First-principles data

Q: What does r2SCANh give for BiGaSe3 (space group R3m, no. 160)?
A: The computed Eg is 0.80 eV.

Task: estimate the DFT-r2SCAN result for BaSnF6 (space group R-3m, no. 166).
Answer: computed Eg 6.11 eV

Task: estimate the DFT-HSE06 result for WC-type NbN ((10-10) in-plane biaxial strain of -2%).
Answer: computed Eg 0.00 eV
In experiments on unstrained NbN (Fm-3m), the band gap is 0 eV (a metal, no gap).

Task: estimate the DFT-HSE06 result for ScBiSe (space group I4/mmm, no. 139).
Answer: computed Eg 0.00 eV

Task: estimate the AK13 result for GaAlAsSb (space group Pmm2) (-1.5% biaxial strain in the (001) plane, other dimensions held).
Answer: computed Eg 1.02 eV

Task: estimate the r2SCAN-L result for Ti3Ni2PdGe3 (space group Amm2).
Answer: computed Eg 0.00 eV

Task: estimate the r2SCAN+SOC result for TaRhCu4 (space group F-43m, no. 216).
Answer: computed Eg 0.00 eV

Task: estimate the DFT-PBEsol result for YScAlN3 (space group P3m1, no. 156) (+2.4% axial strain in the [1-100] direction).
Answer: computed Eg 0.27 eV

Q: What does DFT-HSE06 give for Li2BaCaAs2 (space group P-3m1) (on the lattice of Li2BaCaP2)?
A: The computed Eg is 1.18 eV.

Task: estimate the DFT-HSE06 result for MgPb2SSe2 (space group Cmc21).
Answer: computed Eg 1.81 eV

Q: What does r2SCAN+rVV10 give for ordered Ga1.5Al0.5NAs (space group R3m, no. 160)?
A: The computed Eg is 0.00 eV.

Q: What does B3LYP give for Ca3SeC3 (space group P-6m2, no. 187) (-0.75% axial strain in the [0001] direction)?
A: The computed Eg is 2.44 eV.

Task: estimate the DFT-r2SCAN result for CrO2 (space group Pa-3, no. 205).
Answer: computed Eg 0.00 eV

Task: estimate the HISS result for In3GaBNP4 (space group Cm, no. 8).
Answer: computed Eg 1.03 eV

Task: estimate the DFT-r2SCAN result for BaVNiP2 (space group I-4m2, no. 119) ((110) in-plane biaxial strain of -0.8%).
Answer: computed Eg 0.00 eV

Task: estimate the DFT-r2SCAN result for ordered Sc0.25Ga0.25Al0.5N (space group P3m1, no. 156) (-1.5% strain along the [0001] axis, no transverse cell relaxation).
Answer: computed Eg 3.35 eV